## BaEu2ZnO5 (#62)
r2SCAN results
a-axis length: 12.522 Å
cell parameter along the b axis: 5.778 Å
cell length c: 7.200 Å
measured: a = 12.536, b = 5.791, c = 7.179 Å (powder X-ray Rietveld refinement, on the paper's own axes)

## Cs2Hg3I8 (#8)
PBE0 results
remark: it relaxed far from the starting structure
a-axis length: 7.606 Å
cell parameter along the b axis: 22.523 Å
cell length c: 8.253 Å
angle between the a and c axes: 109.17 °

## α-Dy2S3
revPBE+D3 results
remark: 4f levels left out
theoretical E_g (direct): 0.69 eV
measured: band gap 1.77 eV (orthorhombic)

## B4C (Cm), on the r2SCAN structure
LAK results
theoretical E_g (direct): 3.78 eV
measured: B4C (R-3m): band gap 2.09 eV (boron carbide, exact stoichiometry not stated; later revised value)

## KZn4(BO3)3 (#13), on the r2SCAN structure
G0W0@r2SCAN results
theoretical E_g (direct): 5.95 eV

## RbFeMo2O8 (#164)
r2SCAN+U results
remark: the highest of several in any direction; with HSE06's ε∞
longitudinal optical phonon frequency at the Γ point: 972 cm-1

## AgBiP2S6 (#2)
optB88-vdW results
a-axis length: 6.468 Å
cell parameter along the b axis: 7.222 Å
cell length c: 9.662 Å
unit cell angle ∠(b, c): 92.19 °
angle between the a and c axes: 91.38 °
interaxial angle gamma: 95.31 °
measured: a = 6.383, b = 7.144, c = 9.537 Å (single crystal, 298 K, single-crystal X-ray diffraction, on the paper's own axes)

## TeCl4 (#15)
rVV10 results
theoretical E_gap: 2.8 eV

## calcite CaCO3 (#167)
optB86b-vdW results
enthalpy of formation: -2.4 eV per atom
measured: formation enthalpy -1207 kJ/mol, or -2.502 eV/atom (trigonal)

## Pd2HfGa (#225)
rev-vdW-DF2 results
volume: 16 Å³/atom

## orthorhombic PdSe2 (#61)
r2SCAN+D3 results
enthalpy of formation: -0.3 eV per atom

## USi3 (#221)
B3LYP results
a-axis length: 4.116 Å
measured: a = 4.03 Å (cubic, X-ray diffraction)

## Eu2W3O12 (#15)
r2SCAN, corrected for spin-orbit coupling results
enthalpy of formation: -2.6 eV per atom

## Nb2AlC MAX phase
LAK results
enthalpy of formation: -0.6 eV per atom

## Cu3N (Pm-3m)
revPBE+D3 results
volume: 13 Å³/atom
measured: volume 13.87 Å³/atom (diffraction)

## B6O (R-3m)
HSEsol results
volume: 7 Å³/atom
measured: volume 7.37 Å³/atom (diffraction)

## rhombohedral CrBr3
r2SCAN+D4 results
spin moment at the Cr site: 2.85 Bohr magnetons
measured: ordered moment 2.83 μB (rhombohedral BiI3 type, for Cr, polarized neutron diffraction)

## half-Heusler HfPdSn
r2SCAN+rVV10 results
a-axis length: 6.301 Å
measured: a = 6.299 Å (diffraction)

## Rh2VSn (#139)
r2SCAN+rVV10 results
enthalpy of formation: -0.5 eV per atom

## AuCl3 (#14)
AM05 results
remark: it relaxed far from the starting structure
volume: 69 Å³/atom
measured: volume 26.81 Å³/atom (diffraction)

## GdRh2Si2 (#139)
HSE06+D3 results
remark: in its own antiferromagnetic order
magnetization M: 0.0 μ_B/atom

## MoSi2-type Hf2Cu
r2SCAN+rVV10 results
a-axis length: 3.147 Å
cell length c: 11.093 Å
measured: a = 3.164, c = 11.153 Å (C11b)

## Ni2Mo3O8 (#186)
PBEsol results
enthalpy of formation: -1.6 eV per atom

## cubic Laves phase LaAl2 (Fd-3m)
revPBE+D3 results
bulk elastic modulus: 74 GPa
measured: bulk modulus 69 GPa